Q: What does GW (G₀W₀@PBE) give for TlPbI3 (thallium lead triiodide) (#221)?
A: The calculated band-gap energy is 1.72 eV.
Experiment gives TlPbI3 (Cmcm) an optical gap of 2.17 eV (at an unstated temperature, by optical absorption, on a single crystal).

Q: What does HSE06@PBE give for wurtzite gallium mononitride (+3% biaxial strain in the (0001) plane)?
A: The calculated band-gap energy is 2.77 eV.
Measurements on unstrained GaN (wurtzite, P63mc) find a band gap of 3.5 eV.

Q: What does LDA+SOC give for a sheet of HfZrSe6 (+2% biaxial strain in its plane)?
A: The calculated band-gap energy is 0.30 eV.

Task: estimate the WC result for Pt2TlS3 (#164).
Answer: calculated band-gap energy 0.97 eV